DFT results

WMo3Ru4 (P-6m2) by DFT-PBE → a-axis length 2.773 angstrom, unit-cell edge length c 17.82 angstrom, crystal density 12.26 g/cm3, mean NN distance 2.739 angstrom
Zr4Al3C6 (P63/mmc), at 10 GPa by DFT-r2SCAN → a-axis length 3.302 angstrom, unit-cell edge length c 32.50 angstrom, crystal density 5.603 g/cm3, mean NN distance 2.138 angstrom, shortest C–X distance (X in the first shell) 1.907 angstrom, longest C bond length in the first coordination shell 2.365 angstrom
monoclinic Nb<sub>2</sub>TaK<sub>3</sub>O<sub>9</sub> (Cm), biaxial ε<sub>∥</sub> = +1%, (001) plane by DFT-PBEsol → a-axis length 5.705 angstrom, length of lattice vector b 17.10 angstrom, unit-cell edge length c 3.966 angstrom, crystal density 5.389 g/cm3, mean NN distance 2.085 angstrom, shortest O–X distance (X in the first shell) 1.896 angstrom
MgZn4O5 (I-4m2) by DFT-PBEsol → a-axis length 3.235 angstrom, unit-cell edge length c 22.64 angstrom, crystal density 5.128 g/cm3, mean NN distance 1.972 angstrom
Nd2Ni6As5 (I4/mmm) by DFT-PBE → a-axis length 4.067 angstrom, unit-cell edge length c 25.36 angstrom
tetragonal VPbO<sub>2</sub>S (P4/mmm), at 9 GPa by DFT-PBE → a-axis length 3.847 angstrom, unit-cell edge length c 4.732 angstrom, crystal density 7.641 g/cm3, mean NN distance 2.171 angstrom, shortest Pb–X distance (X in the first shell) 2.720 angstrom, longest Pb bond length in the first coordination shell 2.720 angstrom
monoclinic WTa<sub>3</sub>C<sub>4</sub> (C2/m), biaxial ε<sub>∥</sub> = -3%, (001) plane by DFT-PBE → a-axis length 10.11 angstrom, length of lattice vector b 3.050 angstrom, unit-cell edge length c 5.585 angstrom, crystal density 15.20 g/cm3, mean NN distance 2.170 angstrom, shortest C–X distance (X in the first shell) 2.166 angstrom
orthorhombic MnLaBaO<sub>4</sub> (Aem2) by PBE+U → a-axis length 5.632 angstrom, length of lattice vector b 5.592 angstrom, unit-cell edge length c 13.19 angstrom
trigonal Sn<sub>3</sub>SSe<sub>5</sub> (P3m1), [0001] axis strained uniaxially by -4.5% by PBE+D3(BJ) → a-axis length 3.835 angstrom, unit-cell edge length c 17.09 angstrom, crystal density 5.973 g/cm3, mean NN distance 2.700 angstrom, shortest Se–X distance (X in the first shell) 2.716 angstrom, longest Se bond length in the first coordination shell 2.723 angstrom
rhombohedral BiNaSe<sub>2</sub> (R-3m) by DFT-PBE → a-axis length 4.229 angstrom, unit-cell edge length c 21.37 angstrom, crystal density 5.868 g/cm3, mean NN distance 2.999 angstrom; vs experimental value: BiNaSe2 (NaCl type, disordered cations, Fm-3m): density 6.4 g/cm³ (powder, pycnometer)
thortveitite-type scandium disilicate, biaxial ε<sub>∥</sub> = -1%, (001) plane by DFT-PBE → a-axis length 6.495 angstrom, length of lattice vector b 8.501 angstrom, unit-cell edge length c 4.777 angstrom, crystal density 3.329 g/cm3, mean NN distance 1.720 angstrom, shortest Sc–X distance (X in the first shell) 2.088 angstrom; vs experimental value: Sc2Si2O7 (C2/m): a = 6.503, b = 8.498, c = 4.682 Å (structure refinement, on the paper's own axes); unstrained Sc2Si2O7 (C2/m): density 3.39 g/cm³
BiNbTe4 (No. 74), (010) in-plane biaxial strain of +1% by DFT-r2SCAN → a-axis length 7.745 angstrom, length of lattice vector b 8.793 angstrom, unit-cell edge length c 12.31 angstrom, crystal density 6.433 g/cm3, mean NN distance 2.865 angstrom, shortest Te–X distance (X in the first shell) 2.810 angstrom
LiBeAs (P4/nmm), +2.25% biaxial strain in the (110) plane by DFT-PBE → a-axis length 3.751 angstrom, unit-cell edge length c 6.338 angstrom, crystal density 3.387 g/cm3, mean NN distance 2.466 angstrom, shortest Li–X distance (X in the first shell) 2.715 angstrom, longest Li bond length in the first coordination shell 2.893 angstrom; vs experimental value: unstrained LiBeAs (ZrSiS type, P4/nmm): a = 3.749, c = 6.219 Å (single crystal, X-ray diffraction), density 3.41 g/cm³ (single crystal)
rhombohedral ordered Hf<sub>0.2</sub>Zr<sub>0.4</sub>Ti<sub>0.4</sub>N (R3m), biaxial ε<sub>∥</sub> = +0.75%, (0001) plane by DFT-PBEsol → a-axis length 3.143 angstrom, unit-cell edge length c 37.98 angstrom, crystal density 8.077 g/cm3, mean NN distance 2.198 angstrom, shortest N–X distance (X in the first shell) 2.142 angstrom, longest N bond length in the first coordination shell 2.286 angstrom
Ru3Ni (Cmc21) by DFT-PBE → a-axis length 8.488 angstrom, length of lattice vector b 5.329 angstrom, unit-cell edge length c 4.651 angstrom, crystal density 11.43 g/cm3, mean NN distance 2.618 angstrom, shortest Ni–X distance (X in the first shell) 2.621 angstrom
Pb2TiSnO6 (P4/mmm), at 2.5 GPa by DFT-PBE → a-axis length 4.039 angstrom, unit-cell edge length c 8.022 angstrom, crystal density 8.590 g/cm3, mean NN distance 2.146 angstrom
rhombohedral Hg<sub>3</sub>Mg<sub>3</sub>BeS<sub>7</sub> (R3m) by DFT (LDA) → a-axis length 3.946 angstrom, unit-cell edge length c 68.52 angstrom, crystal density 4.897 g/cm3, mean NN distance 2.374 angstrom
rock-salt strontium selenide, at 4 GPa by DFT-r2SCAN → a-axis length 6.121 angstrom, crystal density 4.825 g/cm3, mean NN distance 3.061 angstrom, shortest Sr–X distance (X in the first shell) 3.061 angstrom, longest Sr bond length in the first coordination shell 3.061 angstrom, volume strain ε<sub>V</sub> -7.289 %; vs experimental value: SrSe (B1, Fm-3m) at ambient pressure: a = 6.226 Å; SrSe (Fm-3m) at ambient pressure: density 4.54 g/cm³
ScIn2AlO6 (P-6m2) by DFT-PBE → a-axis length 3.392 angstrom, unit-cell edge length c 12.28 angstrom, crystal density 5.396 g/cm3, mean NN distance 2.021 angstrom
hexagonal ordered Ta<sub>0.5</sub>Nb<sub>0.5</sub>N (P-6m2) by DFT-PBE → a-axis length 2.955 angstrom, unit-cell edge length c 5.781 angstrom, crystal density 11.47 g/cm3, mean NN distance 2.233 angstrom
fluorite-type CoSi2 (Fm-3m), at 3 GPa by DFT-r2SCAN → a-axis length 5.288 angstrom, crystal density 5.171 g/cm3, mean NN distance 2.290 angstrom, shortest Co–X distance (X in the first shell) 2.290 angstrom, longest Co bond length in the first coordination shell 2.290 angstrom, volume strain ε<sub>V</sub> -1.446 %; vs experimental value: CoSi2 (Fm-3m) at ambient pressure: a = 5.365 Å, density 4.9 g/cm³ (300 K)
monoclinic RhRu<sub>3</sub>Mo<sub>2</sub>W<sub>2</sub> (Pm) by DFT-r2SCAN → a-axis length 6.530 angstrom, length of lattice vector b 2.762 angstrom, unit-cell edge length c 6.532 angstrom, crystal density 13.65 g/cm3, mean NN distance 2.726 angstrom, interaxial angle β in the conventional cell 94.37 deg
tetragonal ScAgCs<sub>2</sub>Cl<sub>6</sub> (P4/mmm), biaxial ε<sub>∥</sub> = +1.5%, (001) plane by DFT-PBEsol → a-axis length 5.178 angstrom, unit-cell edge length c 10.78 angstrom, crystal density 3.628 g/cm3, mean NN distance 2.705 angstrom, shortest Sc–X distance (X in the first shell) 2.389 angstrom, longest Sc bond length in the first coordination shell 2.589 angstrom
hexagonal silica (P6<sub>2</sub>22) by DFT-PBEsol (remark: doubtful) → a-axis length 5.086 angstrom; vs experimental value: a = 5.01, c = 5.47 Å (high quartz (hexagonal), high-temperature form)
orthorhombic SnGe<sub>2</sub>O<sub>6</sub> (C222) by DFT-r2SCAN → a-axis length 5.480 angstrom, length of lattice vector b 9.826 angstrom, unit-cell edge length c 6.135 angstrom, crystal density 3.619 g/cm3, mean NN distance 1.753 angstrom, shortest Sn–X distance (X in the first shell) 1.927 angstrom
1T-hafnium disulfide (P-3m1), biaxial ε<sub>∥</sub> = +0.8%, (0001) plane by PBE+D3(BJ) → a-axis length 3.627 angstrom, unit-cell edge length c 5.738 angstrom, crystal density 6.162 g/cm3, mean NN distance 2.542 angstrom, shortest Hf–X distance (X in the first shell) 2.542 angstrom, longest Hf bond length in the first coordination shell 2.542 angstrom; vs experimental value: unstrained HfS2 (hexagonal, P-3m1): a = 3.63, c = 5.86 Å, density 6.03 g/cm³ (theoretical density)
monoclinic ordered Sn<sub>0.25</sub>Si<sub>0.5</sub>Ge<sub>0.25</sub>O<sub>2</sub> (C2), [010] axis strained uniaxially by +3.6% by DFT-PBEsol → a-axis length 7.091 angstrom, length of lattice vector b 7.377 angstrom, unit-cell edge length c 7.225 angstrom, crystal density 3.300 g/cm3, mean NN distance 1.666 angstrom, shortest O–X distance (X in the first shell) 1.629 angstrom
monoclinic Sn<sub>2</sub>CdGeO<sub>4</sub> (Cm), at 3 GPa by rev-vdW-DF2 → a-axis length 4.803 angstrom, length of lattice vector b 4.607 angstrom, unit-cell edge length c 11.02 angstrom, crystal density 6.702 g/cm3, mean NN distance 2.113 angstrom, shortest Cd–X distance (X in the first shell) 2.231 angstrom
trigonal ordered CuIn<sub>0.5</sub>Al<sub>0.5</sub>O<sub>2</sub> (P-3m1), [0001] axis strained uniaxially by -1% by DFT-PBE → a-axis length 3.122 angstrom, unit-cell edge length c 11.55 angstrom, crystal density 5.668 g/cm3, mean NN distance 1.910 angstrom, shortest In–X distance (X in the first shell) 2.152 angstrom, longest In bond length in the first coordination shell 2.152 angstrom
BaCaTi2O6 (P4/mmm) by DFT-PBEsol → a-axis length 3.918 angstrom, unit-cell edge length c 7.817 angstrom, crystal density 5.109 g/cm3, mean NN distance 2.099 angstrom, shortest Ba–X distance (X in the first shell) 2.770 angstrom, longest Ba bond length in the first coordination shell 2.845 angstrom
LiVF3 (R-3), +1% biaxial strain in the (0001) plane by DFT-PBEsol → a-axis length 4.877 angstrom, unit-cell edge length c 14.95 angstrom, crystal density 3.718 g/cm3, mean NN distance 1.937 angstrom, shortest Li–X distance (X in the first shell) 1.907 angstrom, longest Li bond length in the first coordination shell 2.136 angstrom
monoclinic NiPt<sub>2</sub>CoGe<sub>4</sub> (Pm) by DFT-r2SCAN → a-axis length 5.421 angstrom, length of lattice vector b 3.582 angstrom, unit-cell edge length c 6.061 angstrom, crystal density 11.26 g/cm3, mean NN distance 2.383 angstrom, interaxial angle β in the conventional cell 90.26 deg